crystal, space group, system, functional, remark, volume [Å³/atom], experiment
ordered Na0.75Li0.25HSe, #1, -, r2SCAN, -, 23.1, -
Na2PdO2, R-3m, -, SevenNet-0 (machine-learned potential), doubtful: it relaxed to a cell whose proportions differ from the given one's by over 8%, 19.0, -
cubic boron arsenide, -, uniaxial [001] strain of -3%, PBEsol+D3, -, 13.5, unstrained BAs (F-43m): volume 13.63 Å³/atom (diffraction)
CdTe5, #10, -, OFR2, -, 30.6, -
Zn2CdS2Se, #44, -, SCAN+rVV10, -, 22.0, -
VHfTi2Ge2, #115, -, PBEsol, -, 16.2, -
Co2CdP2, #139, -, r2SCAN+rVV10, -, 13.1, -
SrMgMnPt2, I-4m2, -, HSE06, not the ground state, 21.4, -
ordered PbS0.25Te0.75, #166, -, r2SCAN, -, 32.6, -
ordered HgS0.25Se0.75, #115, -, PET-MAD-S 1.6 (machine-learned potential), -, 28.9, -
ZnHg2Se2Te, #119, -, PBEsol, -, 28.2, -
CdAs2 (cadmium diarsenide), #164, -, optPBE-vdW, -, 23.9, -